{"compound": "Eu3Sb2As2", "space_group": "Fdd2", "method": "PBE+U", "volume [Å³/atom]": 31.2}
{"compound": "GeBiSbTe4", "space_group": "P2", "system": "+2.4% biaxial strain parallel to (001)", "method": "LDA", "volume [Å³/atom]": 32.4}
{"compound": "ordered ZnSi0.25Ge0.75N2", "space_group": "P1", "system": "+2.4% axial strain in the [010] direction", "method": "r2SCAN", "volume [Å³/atom]": 11.8}
{"compound": "B2 OsSi", "method": "PBE", "volume [Å³/atom]": 12.9, "experiment": "OsSi (P213): volume = 13.22 Å³/atom (diffraction)"}
{"compound": "ordered CdS0.25Se0.25Te0.5", "space_group": "Pm", "system": "under 0.5 GPa pressure", "method": "PET-OMAD-S (machine-learned potential)", "volume [Å³/atom]": 29.9}
{"compound": "4H-SiC", "system": "under 3 GPa pressure", "method": "Vashishta (force field)", "volume [Å³/atom]": 10.2, "experiment": "SiC (51-layer polytype, R3m) at ambient pressure: volume = 10.34 Å³/atom (diffraction)"}
{"compound": "CSi4", "space_group": "C2", "method": "PET-OMat-S (machine-learned potential)", "volume [Å³/atom]": 15.6}
{"compound": "Na3TaNb2O9", "space_group": "P-3m1", "system": "under 5 GPa pressure", "method": "PET-OMat-S (machine-learned potential)", "volume [Å³/atom]": 12.5}
{"compound": "ordered YTa0.5Nb0.5O4", "space_group": "C2", "system": "+0.75% biaxial strain parallel to (010)", "method": "MACE-MPA-0 (machine-learned potential)", "volume [Å³/atom]": 12.9}
{"compound": "LiInTe2", "space_group": "R3m", "system": "+1% biaxial strain parallel to (0001)", "method": "PBEsol", "volume [Å³/atom]": 32.2}
{"compound": "ordered NiGe0.5Si0.5", "space_group": "P21/m", "system": "+1% biaxial strain parallel to (001)", "method": "PBEsol", "volume [Å³/atom]": 12.6}
{"compound": "Sr2CaMoO6", "space_group": "Fm-3m", "method": "PBEsol", "volume [Å³/atom]": 13.8, "experiment": "Sr2CaMoO6 (P21/c): volume = 13.79 Å³/atom (diffraction)"}
{"compound": "Ti8Mo4CN3", "space_group": "P-3m1", "system": "under 12 GPa pressure", "method": "PBEsol", "volume [Å³/atom]": 12.2}
{"compound": "HfGeSiO6", "space_group": "P2", "method": "MACE-MPA-0 (machine-learned potential)", "volume [Å³/atom]": 18.3}
{"compound": "ZrNiAl", "space_group": "P-62m", "system": "+2% biaxial strain parallel to (11-20)", "method": "PBE", "volume [Å³/atom]": 16.4}
{"compound": "AgInO2", "space_group": "P4mm", "method": "PBE+D3(BJ)", "volume [Å³/atom]": 14.1, "experiment": "AgInO2 (R-3m): volume = 14.63 Å³/atom (diffraction)"}
{"compound": "HfW2N3", "space_group": "P-3m1", "method": "PBE", "volume [Å³/atom]": 10.7}
{"compound": "Ta4Ru2C3N3", "space_group": "P-62m", "method": "PBE", "volume [Å³/atom]": 10.8}
{"compound": "NbMo3", "space_group": "Cmmm", "system": "-1% axial strain in the [010] direction", "method": "optB88-vdW", "volume [Å³/atom]": 16.2}
{"compound": "rocksalt CdS", "space_group": "Fm-3m", "method": "LDA", "volume [Å³/atom]": 19.0, "experiment": "CdS (F-43m): volume = 24.81 Å³/atom (diffraction)"}
{"compound": "Li3CrS4", "space_group": "P-43m", "method": "PET-OMat-S (machine-learned potential)", "volume [Å³/atom]": 26.0}
{"compound": "MgGe2TeO6", "space_group": "Fm-3m", "method": "r2SCAN", "volume [Å³/atom]": 11.8}
{"compound": "Ba2AsVO6", "space_group": "Amm2", "method": "MACE-MPA-0 (machine-learned potential)", "volume [Å³/atom]": 17.5}
{"compound": "Pb2AlNbO6", "space_group": "P4/mmm", "system": "+1% biaxial strain parallel to (001)", "method": "PET-OMAD-S+D3(BJ) (machine-learned potential)", "volume [Å³/atom]": 12.1}